Computed values

Q: What does r2SCAN give for a (301) slab of Cu2Au6Ga intermetallic (space group P4_2/mnm, #136)?
A: The vacuum work function is 4.98 eV.

When Mo2N (phase not stated) is measured, the work function is 5.33 eV.
Task: estimate the r2SCAN+rVV10 result for the (101) surface of Mo2N (space group I41/amd).
Answer: vacuum work function 3.95 eV

Task: estimate the RPBE result for a (102) slab of FeCo3Al2 intermetallic (space group P4/mmm, #123).
Answer: vacuum work function 4.33 eV

Task: estimate the r2SCAN result for a (100) slab of Li3LaPd2 intermetallic (space group C2/m, #12).
Answer: vacuum work function 3.17 eV

Q: What does r2SCAN+rVV10 give for a (301) slab of CuSbSe (space group Pnma, #62)?
A: The vacuum work function is 4.78 eV.

Q: What does PBEsol give for a (010) slab of KSn3Te4 (potassium tin telluride) (space group Cmmm, #65) (terminated at a different atomic plane)?
A: The vacuum work function is 4.38 eV.

Task: estimate the r2SCAN result for a (211) slab of Ti2CuSi2 (titanium copper silicide) (space group P4/mbm, #127).
Answer: vacuum work function 4.28 eV

Q: What does r2SCAN give for a (11-20) slab of Re3Fe2Si3 (rhenium iron silicide) (space group P6_3/mcm, #193)?
A: The vacuum work function is 4.78 eV.

Q: What does r2SCAN+rVV10 give for a (10-10) slab of CsMo3Te3 (cesium molybdenum telluride) (space group P6_3/m, #176)?
A: The vacuum work function is 2.87 eV.

Experiment gives Tl (P63/mmc) a work function of 3.84 eV (compiled value for the polycrystalline element).
Q: What does r2SCAN+rVV10 give for a (20-23) slab of α-Tl?
A: The vacuum work function is 3.72 eV.

Q: What does r2SCAN give for a (131) slab of Ce3GeTe2 (space group C2/m, #12)?
A: The vacuum work function is 2.99 eV.

Q: What does r2SCAN+rVV10 give for a (11-28) slab of Sc2BiSe (scandium bismuth selenide) (space group P6_3/mmc, #194)?
A: The vacuum work function is 3.55 eV.